We ran B1WC on Pt₃TiS₃Se₅ (space group Cm, #8) and found that its calculated largest energy gap near the Fermi level is 0.724 eV and its calculated E_LUMO − E_HOMO is 0.724 eV.
We ran SCAN+rVV10 on a neutral vacancy on the Pb sublattice in Ti₄Pb₂O₉F₂ (space group C2/m, #12) (supercell size: 34 atoms) and found that its calculated largest energy gap near the Fermi level is 1.497 eV and its calculated E_LUMO − E_HOMO is 1.307 eV. In experiments on undoped Ti4Pb2O9F2 (C2/m), the optical gap is 3.0 eV (at an unstated temperature, by diffuse reflectance spectroscopy).